Computed values

rock-salt PbSe (Fm-3m), +3% uniaxial strain along [001] / LDA / energy relative to the unstrained cell: 9.955 meV/atom / uniaxial stress, positive in tension: 3.731 GPa
tetragonal rutile SnO2 / PBEsol / hole mass (harmonic mean over directions): 1.415 m_e
ordered K1.25Na0.75S (P-43m) / PBEsol / bulk modulus: 23 GPa
c-BAs, +3% biaxial strain parallel to (001) / PBE / volume: 14.6 Å³ per atom [experimental value: unstrained BAs (F-43m): volume = 13.63 Å³/atom (diffraction)]
Ge3C (P-4m2) / PET-OMAD-S (machine-learned potential) (remark: without LO-TO splitting) / highest zone-center phonon frequency: 566 cm⁻¹
AlCuTi2 (I4/mmm) / PET-MAD-S 1.6 (machine-learned potential) / shear modulus (Hill average): 55.28 GPa / Young's modulus (Hill average): 143.6 GPa / elastic constant C11: 170.9 GPa / elastic constant C12: 65.66 GPa / elastic constant C13: 109.5 GPa / elastic constant C33: 176.2 GPa
zinc-blende GaAs (F-43m), at 1.5 GPa / PBEsol / Poisson's ratio (Hill average): 0.261 / longitudinal speed of sound in a polycrystal: 5.005 km/s / transverse speed of sound in a polycrystal: 2.848 km/s / elastic Debye temperature: 335.1 K [experimental value: GaAs (F-43m) at ambient pressure: longitudinal speed of sound = 5.24 km/s, transverse speed of sound = 3.35 km/s (single crystal, 300 K, piezoelectrically active shear mode), Debye temperature = 344 K (0 K); GaAs (sphalerite, F-43m) at ambient pressure: Poisson's ratio = 0.29]
PtRhCu2 (P4mm) / r²SCAN / formation energy: -0.02 eV per atom
Ir3LaB2 (P6/mmm) / r²SCAN / formation energy: -0.70 eV per atom
YB2C2 (P4/mbm) / PBEsol / computed band gap: 0.00 eV [experimental value: band gap = 0 eV (a metal, no gap)]
ordered AlAs0.75P0.25 (P-43m) / B3LYP (remark: doubtful: it includes the strain energy of another functional's geometry) / energy of mixing from AlP and AlAs in the F-43m structure: 6.970 meV/atom
GeSSe (P3m1), -0.5% uniaxial strain along [0001] / PBEsol+D3 / volume: 20.0 Å³ per atom
LiI (P6_3/mmc) / SCAN / energy relative to the rocksalt structure: 2.08 meV/atom
ZnHg2S3 (P3m1) / PBEsol / bulk modulus: 64 GPa
CdTi (P4/nmm), +3% biaxial strain parallel to (001) / r²SCAN / volume: 19.2 Å³ per atom [experimental value: unstrained CdTi (P4/nmm): volume = 18.88 Å³/atom (diffraction)]
rock-salt SrSe (Fm-3m), under uniaxial strain of -0.8% in the [110] direction / PBEsol / Poisson's ratio (Hill average): 0.237 / longitudinal speed of sound in a polycrystal: 4.279 km/s / transverse speed of sound in a polycrystal: 2.512 km/s / elastic Debye temperature: 267.9 K
MoNb3N4 (P-6m2) / r²SCAN / bulk modulus: 339 GPa
Al2ScN3 (P3m1) / PBE / volume: 12.0 Å³ per atom
LiBSiO4 (I-4), at p = 5 GPa / mBJ / computed band gap: 9.30 eV
FeNbAs (F-43m) / revTPSS / volume: 15.1 Å³ per atom
AuBaP (P6_3/mmc) / revTPSS / density of states within about 0.2 eV of the Fermi level: 0.156 states/eV per atom
ScInN2 (P-4m2) / PET-MAD-S 1.6 (machine-learned potential) (remark: without LO-TO splitting) / highest zone-center phonon frequency: 585 cm⁻¹
rock-salt NaBr, at p = 2 GPa / rSCAN / volume: 24.4 Å³ per atom [experimental value: NaBr (Fm-3m) at ambient pressure: volume = 26.64 Å³/atom (diffraction)]
SnCuAg (F-43m) / PET-OMat-S (machine-learned potential) / longitudinal speed of sound in a polycrystal: 3.587 km/s / transverse speed of sound in a polycrystal: 1.568 km/s / elastic Debye temperature: 194.9 K
fluorite-type SrCl2 (Fm-3m) / PET-OMat-S (machine-learned potential) (remark: without LO-TO splitting) / highest zone-center phonon frequency: 171 cm⁻¹
cubic antiperovskite AlLa3N, lattice parameters set to La3InN values / r²SCAN / mean distance to the nearest neighbour: 2.781 Å / mean distance from the Al site to its 12 nearest neighbours: 3.632 Å
T2-MgAl2C2 (P-3m1), -3% uniaxial strain along [11-20] / GW (G0W0@PBE) / computed smallest direct gap: 3.530 eV
Ta2WN3 (P-6m2) / r²SCAN / volume: 10.6 Å³ per atom
Al3P2N (Cmc2_1) / optB88-vdW / hole mass (harmonic mean over directions): 0.641 m_e
GaAlAu (F-43m) / PET-OMAD-S (machine-learned potential) / bulk modulus: 95 GPa
WZnBa2O6 (Fm-3m) / PBEsol / computed band gap: 2.95 eV
C40 VSi2 / PBEsol / volume: 12.5 Å³ per atom [experimental value: volume = 12.82 Å³/atom (diffraction)]